Calculated properties

Within SevenNet-0 (machine-learned potential), a neutral missing Rb atom (next to 3 As, 1 P and 7 Rb) in ordered Rb$_3$P$_{0.5}$As$_{0.5}$ [P-6m2, hexagonal] (24-atom supercell, referenced to the pure elements) is found to have a formation energy E$_f$ of 0.22 eV. ordered PbMo$_{0.5}$W$_{0.5}$O$_4$ [I-4, tetragonal] was studied in DFT-LDA, where its formation energy per atom equals -2.16 eV atom⁻¹. Within MACE-MPA-0+D3(BJ) (machine-learned potential), a sheet of GeSiP2 [Cm] (2 layers) is found to have a cleavage energy of 0.54 J/m^2. Within PET-OMAD-S (machine-learned potential), α-Ti [P63/mmc] is found to have a cell volume per atom of 16.7 Å³/atom. When it is measured, the volume is 17.64 Å³/atom (diffraction).